{"compound": "(10-10)-oriented hexagonal OZr surface", "space_group": "P-62m, No. 189", "system": "16.7 Å film", "method": "HSE06", "density of states N(E) averaged over approximately EF ± 0.2 eV [states/eV per atom]": 0.251}
{"compound": "(001)-oriented monoclinic As4Fe surface", "space_group": "C2/m, No. 12", "system": "13.9 Å film", "method": "r2SCAN", "density of states N(E) averaged over approximately EF ± 0.2 eV [states/eV per atom]": 0.351}
{"compound": "HfSbTe4", "space_group": "C2/m", "system": "sheet, 2 layers", "method": "optB86b-vdW", "density of states N(E) averaged over approximately EF ± 0.2 eV [states/eV per atom]": 0.402}
{"compound": "GeYZr", "system": "slab model of the (100) surface, about 8 Å thick (on the ordered crystal's own axes)", "method": "HSE06", "density of states N(E) averaged over approximately EF ± 0.2 eV [states/eV per atom]": 0.721}
{"compound": "(100)-oriented tetragonal AsCuHfSi surface", "space_group": "P4/nmm, No. 129", "system": "7.2 Å film", "method": "rMS-RPBEl", "density of states N(E) averaged over approximately EF ± 0.2 eV [states/eV per atom]": 0.429}
{"compound": "monoclinic Te2Zr", "space_group": "C2/m, No. 12", "method": "optB88-vdW", "density of states N(E) averaged over approximately EF ± 0.2 eV [states/eV per atom]": 0.321}
{"compound": "hexagonal Au2U", "space_group": "P6/mmm, No. 191", "lab value": "ordered moment = 1 μB (for U, 2 K, magnetometry and neutron diffraction)", "method": "PBEsol", "remark": "not the ground state", "density of states N(E) averaged over approximately EF ± 0.2 eV [states/eV per atom]": 1.695, "average band velocity magnitude at EF [10⁵ m/s]": 1.828, "spin polarization P close to the Fermi level [%]": 71.46, "highest spin magnetic moment among all atomic sites [μB]": 1.871}
{"compound": "(110)-oriented tetragonal Co4GaSc5 surface", "space_group": "P4/mmm, No. 123", "system": "8.8 Å film", "method": "PBEsol", "density of states N(E) averaged over approximately EF ± 0.2 eV [states/eV per atom]": 0.844, "highest spin magnetic moment among all atomic sites [μB]": 0.000}
{"compound": "(001)-oriented cubic AmP surface", "space_group": "Fm-3m, No. 225", "system": "11.2 Å film", "method": "r2SCAN", "density of states N(E) averaged over approximately EF ± 0.2 eV [states/eV per atom]": 1.516, "spin polarization P close to the Fermi level [%]": 99.62, "highest spin magnetic moment among all atomic sites [μB]": 6.263}
{"compound": "(100)-oriented monoclinic Al2Pd8Sb surface", "space_group": "C2/m, No. 12", "system": "19.8 Å film", "method": "optB88-vdW", "density of states N(E) averaged over approximately EF ± 0.2 eV [states/eV per atom]": 0.424}
{"compound": "tetragonal CuGe2SrZn", "space_group": "P4/nmm, No. 129", "method": "HSE06", "remark": "doubtful", "density of states N(E) averaged over approximately EF ± 0.2 eV [states/eV per atom]": 0.252}
{"compound": "(10-11)-oriented trigonal Ge2Sn2Sr surface", "space_group": "P-3m1, No. 164", "system": "10.6 Å film", "method": "HSE06", "remark": "doubtful", "density of states N(E) averaged over approximately EF ± 0.2 eV [states/eV per atom]": 0.324}